Computed values

rock-salt LaS [Fm-3m] was studied in DFT-PBEsol, where its near-Fermi-level density of states (DOS, window half-width ≈ 0.2 eV) equals 0.541 states/eV per atom and its mean Fermi speed equals 7.314 10⁵ m/s.
the Ag-Sn compound AgSn [P-6m2, #187] (lattice parameters set to AgAl values) was studied in DFT-PBE, where its near-Fermi-level density of states (DOS, window half-width ≈ 0.2 eV) equals 0.336 states/eV per atom and its mean Fermi speed equals 13.30 10⁵ m/s.
Within WC, Ga2SeTe2 [R-3m, #166] is found to have a near-Fermi-level density of states (DOS, window half-width ≈ 0.2 eV) of 0.486 states/eV per atom.
Within DFT (LDA), WSbBr [P-6m2, #187] (lattice parameters set to WAsBr values) is found to have a near-Fermi-level density of states (DOS, window half-width ≈ 0.2 eV) of 0.705 states/eV per atom.
Within DFT-r2SCAN, the Ta-Al-Co compound TaAlCo6 [P-6m2, #187] is found to have a near-Fermi-level density of states (DOS, window half-width ≈ 0.2 eV) of 1.038 states/eV per atom, a near-EF spin polarization of -69.75 % and a maximum site-projected spin moment of 1.340 Bohr magnetons.
Within DFT-PBEsol, Ce2RuInO6 (cerium ruthenium indium oxide) [P4/mmm, #123] (remark: doubtful) is found to have a near-Fermi-level density of states (DOS, window half-width ≈ 0.2 eV) of 1.844 states/eV per atom, a near-EF spin polarization of 89.25 % and a maximum site-projected spin moment of 0.912 Bohr magnetons.
MnRuO3 (manganese ruthenium oxide) [R3c, #161] (biaxially strained by +1% in the (0001) plane) was studied in RPBE (remark: doubtful), where its near-Fermi-level density of states (DOS, window half-width ≈ 0.2 eV) equals 0.406 states/eV per atom, its near-EF spin polarization equals 98.34 % and its maximum site-projected spin moment equals 3.573 Bohr magnetons.
face-centered cubic Co (+0.5% axial strain in the [111] direction) was studied in DFT-PBE, where its near-Fermi-level density of states (DOS, window half-width ≈ 0.2 eV) equals 1.176 states/eV per atom, its mean Fermi speed equals 3.732 10⁵ m/s, its near-EF spin polarization equals -73.72 %, its maximum site-projected spin moment equals 1.740 Bohr magnetons, its E_strain equals 0.323 meV per atom and its longitudinal stress in uniaxial tension (+) or compression (−) equals 1.829 GPa. Experimentally, Co (cubic close-packed (fcc), nanocrystalline, Fm-3m) has an ordered moment of 1.8 μB (film, 21.6 nm, for Co, 300 K, SQUID magnetometry).